Task: estimate the DFT-r2SCAN result for Cs3KPt2H4 (#115) (in the unit cell of KRb3Pt2H4).
Answer: calculated band gap 2.0 eV

Q: What does SCAN+rVV10 give for YNi4In (#216)?
A: The calculated band gap is 0.0 eV.

Q: What does PBEsol+DMFT give for HfV4W (F-43m)?
A: The calculated band gap is 0.0 eV.

Task: estimate the DFT-HSE06 result for FeSi-type RuGe (under uniaxial strain of +0.5% in the [110] direction).
Answer: calculated band gap 0.6 eV
In the lab, unstrained RuGe (B20 cubic, P213) shows a band gap of 0.15 eV (ceramic, electrical resistivity).

Task: estimate the DFT-HSE06 result for SrLiBi (P-6m2).
Answer: calculated band gap 0.6 eV

Task: estimate the DFT-HSE06 result for Zr2TiSn (#123).
Answer: calculated band gap 0.0 eV

Q: What does DFT-HSE06 give for Cs2CaCdSb2 (#115)?
A: The calculated band gap is 1.2 eV.

Q: What does rev-vdW-DF2 give for Cs3Bi2Br9 perovskite (-1.5% biaxial strain parallel to (0001))?
A: The calculated band gap is 2.4 eV.
In experiments on unstrained Cs3Bi2Br9 (layered vacancy-ordered triple perovskite, P-3m1), the optical gap is 2.58 eV (powder, 300 K, diffuse reflectance).

Q: What does SCAN give for IrPt (#166) (in the unit cell of IrRh)?
A: The calculated band gap is 0.0 eV.

Task: estimate the evGW@r2SCAN result for zinc-blende AlN (under uniaxial strain of +3% in the [001] direction).
Answer: calculated band gap 5.4 eV
In experiments on unstrained AlN (zincblende, F-43m), the band gap is 5.34 eV.

Q: What does HISS give for Zr8Pd (I4/mmm) (on the lattice of Ta8Pd)?
A: The calculated band gap is 0.0 eV.

Task: estimate the TASK result for 4H-SiC (P63mc).
Answer: calculated band gap 2.9 eV
Measurements on it find a band gap of 3.3 eV (4H, indirect).

Q: What does DD-r2SCANH give for wurtzite MgSe (+3.6% biaxial strain in (11-20), no Poisson relaxation)?
A: The calculated band gap is 4.1 eV.
Experimentally, unstrained MgSe (zinc blende, F-43m) has a band gap of 4.05 eV (300 K).

Q: What does DFT-PBEsol give for AgCuAl2O4 (P-6m2) (-0.5% biaxial strain in the (0001) plane) (remark: doubtful: two programs disagree under PBEsol)?
A: The calculated band gap is 1.1 eV.

Q: What does PBE0-1/3 give for B-Ta2O5 (#15)?
A: The calculated band gap is 6.2 eV.
Experiment gives Ta2O5 (Amm2) a band gap of 4.0 eV (powder, diffuse reflectance).

Task: estimate the DFT-HSE06 result for Sr6ZrO8 (#225) (under uniaxial strain of +4.5% in the [111] direction).
Answer: calculated band gap 5.1 eV

Q: What does WC give for ceria (CeO2) (shear strain of +4.5% between the [001] and [110] directions)?
A: The calculated band gap is 1.9 eV.
When unstrained CeO2 (cubic, Fm-3m) is measured, the band gap is 3.2 eV.

Q: What does DFT-PBEsol give for PbSO (P21212)?
A: The calculated band gap is 0.0 eV.

Task: estimate the DFT-HSE06 result for Cd2Hg2ZnSe5 (#8) (-0.75% biaxial strain parallel to (001)).
Answer: calculated band gap 0.8 eV

Task: estimate the DFT-PBEsol result for Cs2PtF6 (#225).
Answer: calculated band gap 2.7 eV

Q: What does DD-PBE0+SOC give for TlMgInI2Br4 (C2) (on the lattice of TlCdInI2Br4)?
A: The calculated band gap is 3.6 eV.

Q: What does OFR2 give for V9TiRe2 (#65)?
A: The calculated band gap is 0.0 eV.

Task: estimate the DFT-PBEsol result for ScGaN2 (#166) (under 2.5 GPa pressure).
Answer: calculated band gap 1.4 eV

Task: estimate the rMGGAC result for LaHgAsO (#129).
Answer: calculated band gap 1.1 eV